First-principles data

tetragonal Ag8Ge (space group I4/mmm) was studied in PET-OMAD-S (machine-learned potential), where its atomic volume equals 16.7 Å^3/atom.
Within DFT (LDA), monoclinic ordered PbHg0.5Zn0.5Se2 (space group Pm) is found to have a theoretical E_g (direct) of 1.263 eV.
tetragonal Co4Sc3Ta (space group P4/mmm) (-1% biaxial strain in the (001) plane) was studied in DFT (LDA), where its DOS near E_F (about ±0.2 eV) equals 0.823 states/eV per atom.
Within DFT-HSE06, Rh3GaGe2 (space group P6/mmm) is found to have a theoretical E_g of 0.00 eV.
Within DFT-PBEsol, Sc3InAl2N6 (space group Amm2) (+2.4% uniaxial strain along [010]) is found to have a theoretical E_g of 0.68 eV.
CsNaTlBi (space group R3m) was studied in DFT-HSE06 (remark: doubtful: it includes the strain energy of another functional's geometry), where its ΔH_f equals -0.34 eV per atom.
Within PET-OMAD-S (machine-learned potential), rhombohedral O12WY6 (space group R-3) is found to have an atomic volume of 13.3 Å^3/atom. Measurements on it find a volume of 13.48 Å³/atom (diffraction).
tetragonal GeHf2 (space group I4/mcm) was studied in DFT-HSE06, where its theoretical E_g equals 0.00 eV. Experiment gives it a band gap of 0 eV (metallic, no gap).